DFT (r2SCAN) gives Ir2 Mn1 Ta1 (space group No. 123) a largest atomic moment of 3.48 μB, a magnetisation of 0.00 T, a size of the spin polarisation at Fermi level of 0.00 % and a lead of parallel spins over the best other order of -64 meV per magnetic atom. r2SCAN+rVV10 predicts that Ag24FeP7Te32 (space group P1) (remark: the magnetic order is undecided) has a largest atomic moment of 3.12 μB, a magnetisation of 0.02 T, a size of the spin polarisation at Fermi level of 62 % and a lead of parallel spins over the best other order of 0.0 meV per magnetic atom. r2SCAN+U predicts that Mo7 O56 P16 V1 (space group No. 2) has a largest atomic moment of 1.15 μB, a magnetisation of 0.17 T and a lead of parallel spins over the best other order of 2 meV per magnetic atom. r2SCAN+U predicts that Ba8 F32 Ni7 Zn1 (space group No. 1) (remark: the magnetic order is undecided) has a largest atomic moment of 1.73 μB, a magnetisation of 0.03 T and a lead of parallel spins over the best other order of -25 meV per magnetic atom. DFT (r2SCAN) gives RbPd4S2 (space group Cmmm) (remark: the magnetic order is undecided) a largest atomic moment of 0.05 μB, a magnetisation of 0.02 T, a size of the spin polarisation at Fermi level of 8 % and a lead of parallel spins over the best other order of 0.0 meV per magnetic atom. DFT (r2SCAN) predicts that Sb1 Ti8 (space group No. 148) has a largest atomic moment of 1.03 μB, a magnetisation of 0.48 T and a size of the spin polarisation at Fermi level of 14 %. DFT (r2SCAN) gives Mo1 O40 S8 Ti7 (space group No. 1) a largest atomic moment of 0.77 μB, a magnetisation of 0.00 T and a lead of parallel spins over the best other order of -5 meV per magnetic atom. hybrid DFT (HSE06) gives Li3 O10 Ti2 V3 (space group No. 2) a largest atomic moment of 1.49 μB and a lead of parallel spins over the best other order of -8 meV per magnetic atom. DFT (r2SCAN) gives Hf1 Mn6 Si6 (space group No. 191) a largest atomic moment of 2.19 μB, a magnetisation of 0.00 T, a size of the spin polarisation at Fermi level of 0.00 % and a lead of parallel spins over the best other order of -26 meV per magnetic atom. DFT (r2SCAN) gives La2Mn2Ge2N (space group C2/m) a largest atomic moment of 3.12 μB, a magnetisation of 0.00 T, a size of the spin polarisation at Fermi level of 0.00 % and a lead of parallel spins over the best other order of -150 meV per magnetic atom. DFT (r2SCAN) predicts that Tc1 Ti3 Zn2 (space group No. 123) (remark: the magnetic order is undecided) has a largest atomic moment of 0.48 μB, a magnetisation of 0.00 T, a size of the spin polarisation at Fermi level of 0.00 % and a lead of parallel spins over the best other order of -4 meV per magnetic atom. r2SCAN+rVV10 predicts that Co1 Ga7 In8 Sb16 (space group No. 121) has a largest atomic moment of 2.04 μB, a magnetisation of 0.03 T, a size of the spin polarisation at Fermi level of 26 % and a lead of parallel spins over the best other order of 46 meV per magnetic atom. r2SCAN+rVV10 gives Er3 Ga1 Ni1 S7 (space group No. 173) (remark: 4f moments left out) a largest atomic moment of 1.35 μB, a magnetisation of 0.00 T and a lead of parallel spins over the best other order of -36 meV per magnetic atom. DFT (r2SCAN) gives Hf2 N1 Ti1 (space group No. 166) a largest atomic moment of 0.90 μB, a magnetisation of 0.00 T, a size of the spin polarisation at Fermi level of 0.00 % and a lead of parallel spins over the best other order of -43 meV per magnetic atom. r2SCANh gives Bi8 Br4 Os1 S16 Sb3 (space group No. 2) (remark: the magnetic order is undecided) a largest atomic moment of 0.39 μB and a magnetisation of 0.00 T. r2SCAN+rVV10 gives La3 Nd2 Sn4 (space group No. 14) (remark: 4f moments left out; the magnetic order is undecided) a largest atomic moment of 0.13 μB, a magnetisation of 0.03 T and a size of the spin polarisation at Fermi level of 24 %. DFT (r2SCAN) predicts that Fe5Ni2 (space group I4/mmm) (remark: the magnetic order is undecided) has a largest atomic moment of 2.97 μB, a magnetisation of 2.19 T, a size of the spin polarisation at Fermi level of 67 % and a lead of parallel spins over the best other order of 3 meV per magnetic atom. r2SCAN+U gives O6 Pb1 Te1 V1 (space group No. 163) a largest atomic moment of 0.81 μB, a magnetisation of 0.00 T and a lead of parallel spins over the best other order of -5 meV per magnetic atom. DFT (r2SCAN) gives nickel sulfate (space group No. 63) a largest atomic moment of 1.68 μB, a magnetisation of 0.00 T and a lead of parallel spins over the best other order of -16 meV per magnetic atom. Measurements on it find an ordered moment of 2.1 μB (orthorhombic, for Ni, 4.2 K). DFT (r2SCAN) gives Fe1 Zn2 (space group No. 63) a largest atomic moment of 2.72 μB, a magnetisation of 0.76 T, a size of the spin polarisation at Fermi level of 10 % and a lead of parallel spins over the best other order of 13 meV per magnetic atom. DFT (r2SCAN) gives Ce1 Ir3 (space group No. 166) (remark: the magnetic order is undecided) a largest atomic moment of 0.38 μB, a magnetisation of 0.01 T, a size of the spin polarisation at Fermi level of 1 % and a lead of parallel spins over the best other order of 0.0 meV per magnetic atom. r2SCAN+rVV10 predicts that Sc6ReO12 (space group R-3) (remark: the magnetic order is undecided) has a largest atomic moment of 0.45 μB, a magnetisation of 0.05 T and a lead of parallel spins over the best other order of -1 meV per magnetic atom. DFT (r2SCAN) gives Al1 Ir1 O4 (space group No. 65) a largest atomic moment of 0.67 μB, a magnetisation of 0.00 T, a size of the spin polarisation at Fermi level of 0.00 % and a lead of parallel spins over the best other order of -84 meV per magnetic atom. DFT (r2SCAN) gives D03 Fe$_{3}$Ga a largest atomic moment of 2.71 μB, a magnetisation of 1.84 T, a size of the spin polarisation at Fermi level of 72 % and a lead of parallel spins over the best other order of 112 meV per magnetic atom. In experiments on it, the ordered moment is 1.7 μB (for Fe).